Computed values

Crystal, Symmetry, Theory, Remark, Result, lab value
Sr2(VO)3(SeO3)5, Pnma, RPBE, it relaxed far from the starting structure, lattice constant a 17.960 Å; lattice constant b 11.017 Å; lattice constant c 9.398 Å, "a = 16.921, b = 10.644, c = 9.059 Å (293 K, diffraction, on the paper's own axes)"
CsCl-type TmZn, -, r2SCAN+D4, -, lattice constant a 3.479 Å, "a = 3.516 Å (CsCl type, 298 K)"
La₂ZrS₅, Pnma, BEEF-vdW, -, lattice constant a 11.632 Å; lattice constant b 8.239 Å; lattice constant c 7.477 Å, "a = 11.478, b = 8.201, c = 7.38 Å (100 K, diffraction, on the paper's own axes)"
rock-salt CrN, Fm3̄m, HSEsol, -, lattice constant a 4.106 Å, a = 4.15 Å (fcc)
CeRu₂Si₂, I4/mmm, hybrid DFT (HSE06), -, lattice constant a 4.204 Å; lattice constant c 9.792 Å, "a = 4.19, c = 9.78 Å"
RhGe, Pnma, HSE06+D3, -, lattice constant a 5.623 Å; lattice constant b 3.159 Å; lattice constant c 6.415 Å, "a = 5.704, b = 3.215, c = 6.504 Å (orthorhombic MnP-type, Pnma setting, single crystal X-ray diffraction, on the paper's own axes)"
CaNb2O6, Pbcn, rVV10, -, lattice constant a 15.089 Å; lattice constant b 5.853 Å; lattice constant c 5.267 Å, "a = 14.926, b = 5.752, c = 5.204 Å (diffraction, on the paper's own axes)"
orthorhombic K₃SbS₄, -, rVV10, -, lattice constant a 10.622 Å; lattice constant b 11.254 Å; lattice constant c 7.669 Å, "a = 10.712, b = 11.289, c = 7.705 Å (diffraction, on the paper's own axes)"
Ca₄LaO(BO₃)₃, Cm, rVV10, -, lattice constant a 8.188 Å; lattice constant b 16.168 Å; lattice constant c 3.640 Å; cell angle β 101.25 degrees, "a = 8.166, b = 16.076, c = 3.631 Å (295 K, powder XRD, on the paper's own axes)"
gamma TiAl, -, BLYP, -, lattice constant a 2.845 Å; lattice constant c 4.123 Å, "TiAl (tetragonal P4/mmm): a = 2.826, c = 4.074 Å (phase in multiphase Dy-doped Ti-Al alloy, XRD Rietveld refinement)"
matlockite-type BaClF, P4/nmm, vdW-DF2, -, lattice constant a 4.484 Å; lattice constant c 7.423 Å, "a = 4.416, c = 7.248 Å (diffraction)"
BiTeI, P3m1, DFT (r2SCAN), -, lattice constant a 4.396 Å; lattice constant c 7.272 Å, "a = 4.31, c = 6.83 Å (CdI2 type (C6))"
kesterite Cu₂ZnGeS₄, -, OFR2, -, lattice constant a 5.280 Å; lattice constant c 10.488 Å, "a = 5.342, c = 10.51 Å (X-ray diffraction)"
LuAu₂, I4/mmm, AM05, -, lattice constant a 3.614 Å; lattice constant c 8.858 Å, "a = 3.623, c = 8.875 Å (MoSi2 type)"
A15 V₃Sn, -, r2SCAN+D3, -, lattice constant a 4.986 Å, a = 4.94 Å (cubic)
HgCl2, Pnma, DFT-PBE, it relaxed far from the starting structure, lattice constant a 14.070 Å; lattice constant b 6.800 Å; lattice constant c 4.264 Å, "a = 12.735, b = 5.963, c = 4.325 Å (diffraction, on the paper's own axes)"
ZrIrSn, P-62c, hybrid DFT (HSE06), -, lattice constant a 7.326 Å; lattice constant c 7.349 Å, "a = 7.321, c = 7.322 Å (single crystal, single-crystal X-ray diffraction)"
M-fergusonite SmNbO₄, -, HSE06+D3, -, lattice constant a 7.085 Å; lattice constant b 11.055 Å; lattice constant c 5.084 Å; cell angle β 130.99 degrees, "b = 11.18 Å (powder XRD, on the paper's own axes)"
Na₂In₂SiS₆, Cc, RPBE, -, lattice constant a 12.352 Å; lattice constant b 8.176 Å; lattice constant c 12.676 Å; cell angle β 107.62 degrees, -
β-FeSi₂, -, vdW-DF2, -, lattice constant a 10.126 Å; lattice constant b 7.887 Å; lattice constant c 7.978 Å, "a = 9.877, b = 7.8, c = 7.832 Å (300 K, neutron powder diffraction, on the paper's own axes)"
Eu2ZnGe2OS6, P-421m, DFT (r2SCAN), -, lattice constant a 9.366 Å, "a = 9.397, c = 6.159 Å (powder XRD)"
2H-SnS₂, P3̄m1, BEEF-vdW, -, lattice constant a 3.720 Å; lattice constant c 6.413 Å, "a = 3.64, c = 5.87 Å (trigonal)"
cotunnite-type CaH₂, Pnma, HSEsol, -, lattice constant a 5.834 Å; lattice constant b 3.534 Å; lattice constant c 6.698 Å, "a = 5.945, b = 3.592, c = 6.805 Å (powder X-ray diffraction, on the paper's own axes)"
Sr2Co2O5, Ima2, optB88-vdW, -, lattice constant a 16.276 Å; lattice constant b 5.412 Å; lattice constant c 5.339 Å, "a = 5.47, b = 5.574, c = 15.745 Å (brownmillerite, on the paper's own axes)"
KSbSe2, P-1, r2SCAN+rVV10, -, lattice constant a 6.435 Å; lattice constant b 6.435 Å; lattice constant c 12.427 Å; cell angle α 99.34 degrees; cell angle β 99.13 degrees; cell angle γ 103.32 degrees, -
MoF₅, C2/m, DFT (LDA), -, lattice constant a 9.197 Å; lattice constant b 13.838 Å; lattice constant c 4.861 Å; cell angle β 98.34 degrees, "a = 9.65, b = 14.245, c = 5.31 Å (293 K, powder XRD, on the paper's own axes)"
C16 Zr₂Ni, -, vdW-DF-cx, -, lattice constant a 6.433 Å; lattice constant c 5.155 Å, "a = 6.49, c = 5.252 Å"
AuBe5-type ZrNi₅, -, RPBE, -, lattice constant a 6.763 Å, a = 6.71 Å (powder X-ray diffraction)
AuCu3-type LuPt₃, -, OFR2, -, lattice constant a 4.033 Å, a = 4.027 Å (diffraction)
Ca₃Fe₂Si₃O₁₂, Ia3̄d, r2SCAN0, -, lattice constant a 12.001 Å, a = 12.059 Å (andradite)
Rb₂AgVS₄, Fddd, rev-vdW-DF2, -, lattice constant a 5.778 Å; lattice constant b 13.275 Å; lattice constant c 22.938 Å, "a = 5.82, b = 13.359, c = 23.184 Å (diffraction, on the paper's own axes)"
CrB-type NiB, -, optB88-vdW, -, lattice constant a 2.982 Å; lattice constant b 7.343 Å; lattice constant c 2.976 Å, "a = 2.925, b = 7.396, c = 2.966 Å (diffraction, on the paper's own axes)"